First-principles data

cubic perovskite strontium metasilicate, under biaxial strain of -1% in the (001) plane by rSCAN -> strain energy per atom 2.504 meV per atom, avg. in-plane stress (+ = tension) -3.863 GPa
monoclinic C5FeO5 (C2/c), external pressure of 6 GPa by optB86b-vdW -> conduction-band effective mass 3.89 m_e
LaAlO3 (P21/m) by GAM -> incompressibility 107 GPa; vs lab value: LaAlO3 (rhombohedral perovskite, R-3c): bulk modulus = 177 GPa (XRD)
orthorhombic Ta5Sc (Cmmm), external pressure of 1 GPa by DFT-r2SCAN -> density of electronic states g(E) within roughly 0.2 eV on either side of the Fermi level 1.264 states/eV per atom, enthalpy with the Cm phase taken as zero -77.79 meV per atom
orthorhombic C4H11NO2S (Pmn21) by rVV10 -> average volume per atom 8 Å^3/atom; vs lab value: volume = 8.89 Å³/atom (100 K, diffraction)
orthorhombic InScY2N4 (Pmm2) by PET-OMat-S (machine-learned potential) -> average volume per atom 14 Å^3/atom
SrCoCuZn (R3m) by DFT-r2SCAN -> average volume per atom 21 Å^3/atom
tetragonal cadmium germanium diphosphide (P-4m2), in the unit cell of CdSnP2 by DFT-PBEsol -> density of electronic states g(E) within roughly 0.2 eV on either side of the Fermi level 0.148 states/eV per atom
rhombohedral potassium hexaiodotellurate(IV) (R-3) by optB88-vdW -> lowest zone-centre optic mode frequency (negative when imaginary) 25.19 cm-1
triclinic C8H6I4 (P-1), external pressure of 4.5 GPa by DFT (LDA) -> harmonic average of the effective mass of holes over crystal directions 0.799 m_e
tetragonal Ag3Ni (I4/mmm) by rMS-RPBEl (remark: doubtful: the average over energy may be far from the value at the Fermi level itself, and can even change the other way) -> density of electronic states g(E) within roughly 0.2 eV on either side of the Fermi level 0.522 states/eV per atom
tetragonal RhMoTi2 (P4/mmm), P4/mmm configuration, 67% heteroatomic pairs by DFT-r2SCAN -> D_calc 8.104 g/cc, avg. NN distance r_NN 2.696 Å
cubic nickel orthogermanate (Fd-3m), +1.5% uniaxial deformation along [110] by DFT-r2SCAN -> max. atomic spin moment m_s 1.660 Bohr magnetons, strain energy per atom 1.492 meV per atom, uniaxial stress (tension positive) 3.460 GPa; vs lab value: unstrained Ni2GeO4 (cubic, Fd-3m): ordered moment = 2.2 μB (for Ni, 4.2 K)
α-PbO2-type tin(IV) oxide (Pbcn), under biaxial strain of -3% in the (100) plane by SCAN -> photon energy at which the absorption coefficient reaches 10 μm⁻¹ 4.269 eV, reflectance (589 nm) 12.20 %, index of refraction at 589 nm 2.074, optical extinction coefficient at a wavelength of 589 nm 0.001, index of refraction at 193 nm 2.249, optical extinction coefficient at a wavelength of 193 nm 0.516; vs lab value: unstrained SnO2 (P42/mnm): refractive index = 2.09 (at 589 nm)
Fe2Ni9Pb (P4/mmm) by r²SCAN+rVV10 -> density of electronic states g(E) within roughly 0.4 eV on either side of the Fermi level 0.565 states/eV per atom, spin polarization P close to the Fermi level -48.30 %, max. atomic spin moment m_s 3.236 Bohr magnetons
trigonal Au2Pt4Se3S3 (P3m1) by HSE03 -> average volume per atom 19 Å^3/atom
tetragonal BaSe2O (P-421m) by M06-SX -> calculated minimum vertical band gap 1.500 eV
hexagonal Ga3PdNi2Mg3 (P-6), -1% uniaxial deformation along [11-20] by DFT-r2SCAN (remark: doubtful) -> strain energy per atom 0.612 meV per atom
orthorhombic RuMo3CN (Imm2), +1% uniaxial deformation along [100] by DFT-r2SCAN -> distance from ruthenium to the furthest atom in its first coordination sphere 2.141 Å, mean transverse normal strain -0.275 %
orthorhombic Ta3B4 (Immm), under biaxial strain of +2.4% in the (001) plane by DFT-PBEsol -> density of electronic states g(E) within roughly 0.2 eV on either side of the Fermi level 0.281 states/eV per atom, strain energy per atom 22.12 meV per atom, avg. in-plane stress (+ = tension) 14.44 GPa
fluorite-type plumbic oxide by MACE-MPA-0 (machine-learned potential) -> total energy with respect to the rutile-type structure 73.63 meV per atom
rhombohedral RuLaBa2O6 (R-3), +1.6% uniaxial deformation along [1-100] by DFT-r2SCAN -> average volume per atom 16 Å^3/atom; vs lab value: unstrained RuLaBa2O6 (P-1): volume = 15.59 Å³/atom (diffraction)
tetragonal V2NbZrGe2 (P4mm) by PET-OMat-S (machine-learned potential) -> lowest zone-centre optic mode frequency (negative when imaginary) 109.2 cm-1
hexagonal Fe3CrNb2 (P63/mmc) by DFT-PBEsol -> incompressibility 248 GPa
willemite-II trisilicon tetranitride by DFT (LDA) -> calculated minimum vertical band gap 4.115 eV; vs lab value: Si3N4 (c (cubic), Fd-3m): band gap = 4.8 eV
rhombohedral CeRbS2 (R-3m) by DFT-PBEsol -> net spin moment 0.2 μB per atom
rhombohedral Ti8SiC3 (R-3m), under biaxial strain of +2.4% in the (10-10) plane by DFT-r2SCAN -> average volume per atom 15 Å^3/atom
monoclinic ReVSe4 (Cm), external pressure of 4 GPa by PBEsol+DMFT -> maximum long-time d-shell magnetic moment in the paramagnetic phase 0.120 Bohr magnetons, largest instantaneous d-electron local moment 1.779 Bohr magnetons, quasiparticle mass enhancement 1.083
trigonal silver indium disulfide (P3m1) by DFT-r2SCAN -> lowest zone-centre optic mode frequency (negative when imaginary) 30.02 cm-1
monoclinic Co7Ti3 (C2/m), external pressure of 10 GPa by vdW-DF-cx -> density of electronic states g(E) within roughly 0.2 eV on either side of the Fermi level 1.060 states/eV per atom
Mo2AuSe4 (Fd-3m) by DFT (LDA) (remark: not the ground state; doubtful) -> E_f -0.1 eV atom⁻¹
orthorhombic Ga3In2P5 (Imm2), under biaxial strain of +1.6% in the (100) plane by DFT-HSE06 -> conduction-band effective mass 0.10 m_e